First-principles data

According to DFT (r2SCAN), RbBrF (I4/mmm) has a volume of 26.7 Å³/atom. At the N12 level, Sc2NbZn (P4/mmm) shows a volume of 19.1 Å³/atom. According to DFT (PBEsol), AgCu9 (C2/m) has a volume of 11.9 Å³/atom. At the r2SCAN+D3(BJ)-ATM+SOC level, PtB (I4/mmm) shows a volume of 13.6 Å³/atom. In experiments on PtB (P63/mmc), the volume is 9.91 Å³/atom (diffraction). According to r2SCAN+rVV10, CaYSeS (R3m) has a volume of 23.0 Å³/atom. According to DFT (PBEsol), In3Cu2Co2Sb3 (P3m1) has a volume of 18.9 Å³/atom. At the hybrid DFT (HSE06) level, V2WSiGe5 (P1) shows a volume of 14.2 Å³/atom. At the DFT (r2SCAN) level, Rb4Hg2O (C2/m) shows a volume of 38.9 Å³/atom. According to PET-MAD-S 1.6 (machine-learned potential), Ca2Ag2AlGa5 (Amm2) has a volume of 20.3 Å³/atom. At the PET-OMat-S (machine-learned potential) level, MgZn3In4As4Se4 (R3m) shows a volume of 27.3 Å³/atom. At the DFT (PBEsol) level, KLiS (P4/nmm) shows a volume of 21.0 Å³/atom. According to DFT (r2SCAN), Sc4Sn2N (I4/mmm) has a volume of 20.4 Å³/atom. At the DFT (PBEsol) level, Tl2MnSiSe4 (I-42m) (remark: not the ground state) shows a volume of 25.2 Å³/atom. According to HSE12s, Zr2CoPd3Ge3 (Amm2) has a volume of 16.0 Å³/atom. According to PET-OMat-S (machine-learned potential), Nb2AlMo (Fm-3m) has a volume of 17.0 Å³/atom. At the hybrid DFT (HSE06) level, Ga12Sn3Sb6TeS2 (Fmm2) shows a volume of 27.8 Å³/atom. According to r2SCAN+rVV10, CoSbS3 (C2/m) has a volume of 19.9 Å³/atom. At the DFT (r2SCAN) level, Rb2Pt4SeS5 (Cm) shows a volume of 24.9 Å³/atom. At the DFT (PBEsol) level, In6Al2N4As3P (Cm) shows a volume of 21.7 Å³/atom. At the PET-OMat-S (machine-learned potential) level, Ga2Al3 (R-3m) shows a volume of 17.3 Å³/atom. At the PET-MAD-S 1.6 (machine-learned potential) level, NaB6C (Amm2) shows a volume of 8.0 Å³/atom. According to MACE-MPA-0+D3(BJ) (machine-learned potential), RbK2OCl (P4/mbm) has a volume of 27.8 Å³/atom. At the DFT (PBEsol) level, TiNi4Al5 (P4/mmm) shows a volume of 12.5 Å³/atom. At the DFT (PBEsol) level, Pd3Au3In2 (Pmmm) shows a volume of 16.6 Å³/atom.